Calculated properties

compound & space group & system & functional & remark & computed bandgap energy [eV] & lab value \\
\hline
cubic ZrO2 & Fm-3m & - & rSCAN & - & 3.9 & band gap = 5.8 eV (cubic fluorite, indirect) \\
MgO$_4$Ti$_2$ & Fd$\bar{3}$m & -2.4% (001) biaxial strain, out-of-plane dimension fixed & PBEsol & - & 0.0 & - \\
orthorhombic RuTe$_2$ & - & - & HSEsol & - & 1.0 & RuTe2 (phase not stated): band gap = 0.25 eV \\
BaGa$_2$O$_4$ & Cc & - & PBE0@PBE & - & 5.5 & - \\
HfO$_8$Sn$_3$ & Cmmm & fixed HfTi$_3$O$_8$ cell & HSE06 & - & 5.2 & - \\
Al$_3$As$_4$In & Cm & +1% uniaxial strain parallel to [001] & HSE06 & - & 2.0 & - \\
HfO$_9$Pb$_3$Ti$_2$ & Cmmm & - & PBE0 & - & 4.0 & - \\
PbSrTi2O6 & Fm-3m & - & LDA+U & - & 2.2 & Pb0.5Sr0.5TiO3 (alloy): optical gap = 3.55 eV (film) \\
CaHf$_2$O$_6$Pb & P4/mmm & - & r2SCAN & - & 3.8 & - \\
LiNaNb$_2$O$_6$ & R3 & shear strain of +0.75% between the [0001] and [11$\bar{2}$0] directions & PBEsol & - & 3.1 & - \\
Ba$_2$O$_6$ScTa & Pmm2 & -3% (010) biaxial strain, out-of-plane dimension fixed & PBEsol & doubtful & 1.0 & unstrained Ba2O6ScTa (Fm-3m): band gap = 4.66 eV (powder, diffuse reflectance) \\
HfMo3N4 & C2/m & +2.4% uniaxial strain along [100] & PBE & - & 0.0 & - \\
K$_4$S$_4$Sn & P$\bar{4}$3m & +1.5% (001) biaxial strain, out-of-plane dimension fixed & PBE & - & 1.8 & - \\
2H-CuAlO2 & P63/mmc & at 8 GPa & PBEsol & - & 2.1 & - \\
CuGaSSe & Cc & +1.5% (001) biaxial strain, out-of-plane dimension fixed & PBE+D3 & - & 0.2 & unstrained CuGaSSe (I-42d): optical gap = 1.92 eV (absorption) \\
Sn3SiSe8 & P-3m1 & - & HSE06@PBE & doubtful: the step to a band edge, which was taken from another method's bands, may not hold here & 0.8 & - \\